{"compound": "La3SnO", "space_group": "Pm-3m", "system": "+0.8% biaxial strain parallel to (001)", "method": "HSE06 hybrid DFT", "density of states within about 0.2 eV of the Fermi level [states/eV per atom]": 0.765, "energy relative to the unstrained cell [meV/atom]": 1.292, "mean in-plane stress, positive in tension [GPa]": 1.036}
{"compound": "Ti3Zn2Al", "space_group": "P4/mmm", "method": "DFT (PBEsol)", "computed band gap [eV]": 0.00}
{"compound": "Cu2CdHfSe2Te2", "space_group": "Fmm2", "method": "r²SCAN+D3(BJ)", "formation energy [eV per atom]": -0.52}
{"compound": "Ag3SF", "space_group": "R3", "method": "r2SCAN meta-GGA", "lattice constant a [Å]": 6.127, "lattice constant c [Å]": 8.901, "density [g/cm³]": 6.449, "mean distance to the nearest neighbour [Å]": 2.341}
{"compound": "Cd2SCl2", "space_group": "P-3m1", "method": "PET-OMAD-S+D3(BJ) (machine-learned potential)", "formation energy [eV per atom]": -0.96}
{"compound": "Co2PdSn4", "space_group": "R-3m", "method": "r2SCAN meta-GGA", "formation energy [eV per atom]": -0.06}
{"compound": "Li2BaSiO4", "space_group": "I-42m", "method": "rigid-ion Morse (force field)", "bulk modulus [GPa]": 82}
{"compound": "alpha-B", "space_group": "R-3m", "observed": "volume 7.32 Å³/atom (diffraction)", "method": "PET-OMAD-S (machine-learned potential)", "volume [Å³ per atom]": 7.2}
{"compound": "BaSnTeO6", "space_group": "P-6c2", "method": "vdW-DF2", "lowest optical phonon at the zone centre (negative if imaginary) [cm⁻¹]": 48.85}
{"compound": "YPd2CuGa2", "space_group": "P-3m1", "method": "PET-OMat-S (machine-learned potential)", "remark": "without LO-TO splitting", "highest zone-center phonon frequency [cm⁻¹]": 212}
{"compound": "BeCd3Te4", "space_group": "P-43m", "method": "DFT-LDA", "remark": "doubtful", "mean electronic relative permittivity": 8.981, "long-wavelength refractive index (mean over directions)": 2.997}
{"compound": "Ag2MgGeSeTe3", "space_group": "Cm", "method": "r2SCAN meta-GGA", "remark": "without LO-TO splitting", "highest zone-center phonon frequency [cm⁻¹]": 260}
{"compound": "wurtzite BeSe", "space_group": "P63mc", "method": "r2SCAN meta-GGA", "mean lattice thermal conductivity at 300 K [W/(m K)]": 82.79, "lattice thermal conductivity across the c axis at 300 K [W/(m K)]": 83.31, "lattice thermal conductivity along the c axis at 300 K [W/(m K)]": 81.75, "mean lattice thermal conductivity at 300 K with a single isotope of each element [W/(m K)]": 192.6}
{"compound": "CuZn3Te4", "space_group": "P-43m", "system": "+2% biaxial strain in the (110) plane, other dimensions held", "method": "HSE06 hybrid DFT", "computed band gap [eV]": 0.00}
{"compound": "NbRu5Al4", "space_group": "P4/mmm", "method": "DFT-LDA", "remark": "doubtful: it includes the strain energy of another functional's geometry", "formation energy [eV per atom]": -0.58}
{"compound": "PbCl2F", "space_group": "I4/mmm", "method": "HSE06 hybrid DFT", "computed band gap [eV]": 1.62}
{"compound": "Au2CuAl3", "space_group": "P-3m1", "method": "EAM (force field)", "remark": "without LO-TO splitting", "highest zone-center phonon frequency [cm⁻¹]": 229}
{"compound": "ordered In0.75Ga0.25Sb0.25As0.75", "space_group": "Amm2", "system": "+3.6% biaxial strain in (100), no Poisson relaxation", "method": "DFT (PBEsol)", "remark": "without LO-TO splitting", "highest zone-center phonon frequency [cm⁻¹]": 203}
{"compound": "Ag2HgSiSTe3", "space_group": "Cm", "method": "rev-vdW-DF2", "bulk modulus [GPa]": 31}
{"compound": "YSc2Al6", "space_group": "P6/mmm", "method": "MACE-MPA-0 (machine-learned potential)", "remark": "without LO-TO splitting", "highest zone-center phonon frequency [cm⁻¹]": 391}
{"compound": "ZnGeO3", "space_group": "Amm2", "system": "+0.8% uniaxial deformation along [010]", "method": "DFT-LDA", "mean electronic relative permittivity": 3.389, "long-wavelength refractive index (mean over directions)": 1.841}
{"compound": "HfRh2Ni", "space_group": "P4/mmm", "method": "DFT-LDA", "volume [Å³ per atom]": 13.7}
{"compound": "Ti4Mg3", "space_group": "P6/mmm", "method": "SCAN", "formation energy [eV per atom]": 0.32}
{"compound": "Cd5ZnSe6", "space_group": "P3m1", "method": "HSE06 hybrid DFT", "computed smallest direct gap [eV]": 1.536}